First-principles data

| Formula | Space group | Case | experiment | Theory | Result |
|---|---|---|---|---|---|
| CaMg2Bi2 | P-3m1 | - | bulk modulus 37 GPa (synchrotron XRD in a diamond anvil cell) | PBE | bulk elastic modulus 35 GPa |
| Na3Ag2 | P4/mmm | at 2 GPa | - | SCAN | computed electronic band gap 0.00 eV |
| Mn3Co3Sn2 | Amm2 | -3% biaxial strain in the (001) plane | - | r2SCAN | density of states within about 0.2 eV of the Fermi energy 0.535 states/eV per atom; spin polarisation in the vicinity of the Fermi level -30.56 %; largest local magnetic moment (spin contribution) 3.565 Bohr magnetons |
| zinc-blende aluminum monophosphide | F4̄3m, No. 216 | -0.8% (001) biaxial strain | - | r2SCAN | hole effective mass (harmonic mean over directions) 0.389 m0; strain-induced change in total energy 1.162 meV per atom; average of the two in-plane principal stresses (tension taken as positive) -1.143 GPa |
| Ga7AlP3As5 | Cm | +1.6% biaxial strain in the (001) plane | - | PBE0@PBE | computed electronic band gap 2.20 eV |
| Sb1 Se4 V1 | P6̄m2, No. 187 | [112̄0] axis strained uniaxially by +1% | - | PBE+D3(BJ) | total magnetic moment per atom 0.15 μB/atom |
| Mo1 P4 Ta2 W1 | Pm, No. 6 | - | - | r2SCAN | density of states within about 0.2 eV of the Fermi energy 0.447 states/eV per atom |
| Co5 Fe4 Pt1 | Cmmm, No. 65 | [001] axis strained uniaxially by -1% | - | LDA | total magnetic moment per atom 1.91 μB/atom |
| Nb1 S1 Se3 W1 | P3m1, No. 156 | - | - | PBE+D3(BJ) | lattice constant a 3.318 Å; lattice parameter c 12.46 Å; ρ_calc 7.629 g cm⁻³; mean distance to the closest neighbouring atom 2.519 Å; shortest bond length from S to its first coordination sphere 2.452 Å; first-shell S bond distance (max.) 2.452 Å |
| tungsten monophosphide | P6̄m2, No. 187 | - | - | PBE | density of states within about 0.2 eV of the Fermi energy 0.398 states/eV per atom; average electron speed at the Fermi level 6.592 10⁵ m/s; G_Hill 141.3 GPa; Hill-averaged Young's modulus 354.7 GPa; c11 368.4 GPa; c12 136.1 GPa |
| alpha-SnO | P4/nmm | +1.2% biaxial strain in the (001) plane | - | PBE+D3(BJ) | strain-induced change in total energy 2.481 meV per atom; average of the two in-plane principal stresses (tension taken as positive) 1.889 GPa |
| gahnite (zinc aluminate) | - | [001] axis strained uniaxially by -0.8% | - | MACE-MPA-0 (machine-learned potential) | strain-induced change in total energy 0.339 meV per atom; σ (uniaxial, tension positive) -1.379 GPa |